compound	symmetry	case	theory	remark	highest optical phonon frequency at Γ [cm⁻¹]	measured
BaSrLa4Zn2O10	I422	-	r2SCAN+D3(BJ)-ATM	without LO-TO splitting	639	-
MgSn4Se5	R-3m	(0001) biaxial strain, ε = -0.5%	r2SCAN	without LO-TO splitting	234	-
Ag2Al2STeSe2	C2	-	r2SCAN	without LO-TO splitting	412	-
LaTiBiO6	P312	-	HSE06	without LO-TO splitting	658	-
TlCoF6	R-3	-	PET-OMat-S (machine-learned potential)	without LO-TO splitting	487	-
SrIr2As2	I4/mmm	-	r2SCAN	without LO-TO splitting	266	-
Sr3Ti2HfO9	P-3m1	-	MACE-MPA-0 (machine-learned potential)	without LO-TO splitting	827	-
TiSi2C3	Imm2	-	r2SCAN	without LO-TO splitting	800	-
SrCu2SiTe4	I222	-	PET-OMat-S (machine-learned potential)	without LO-TO splitting	339	-
RhCo3Zn4	P4/mmm	on the lattice of RhPt3Zn4	r2SCAN	doubtful; without LO-TO splitting	205	-
TaVIr6Al4	I4/mmm	+2.4% axial strain in the [001] direction	r2SCAN	without LO-TO splitting	389	-
Mn2C	I4/mcm	-	PET-OMat-S (machine-learned potential)	without LO-TO splitting	506	-
ZnPbP2	I-42d	-	PET-OMAD-S (machine-learned potential)	without LO-TO splitting	332	-
CdInAlSe3Te	P1	+3.6% [100] uniaxial strain, lateral dimensions fixed	PBEsol	without LO-TO splitting	343	-
palladium diselenide	P-3m1	same cell size and shape as PdTe2	r2SCAN+rVV10	without LO-TO splitting	203	unstrained PdSe2 (orthorhombic puckered pentagonal layered, Pbca): highest zone-centre phonon = 271.5 cm⁻¹ (300 K, Raman)
Nb2PtAl3	P63/mmc	-	HSE06	without LO-TO splitting	535	-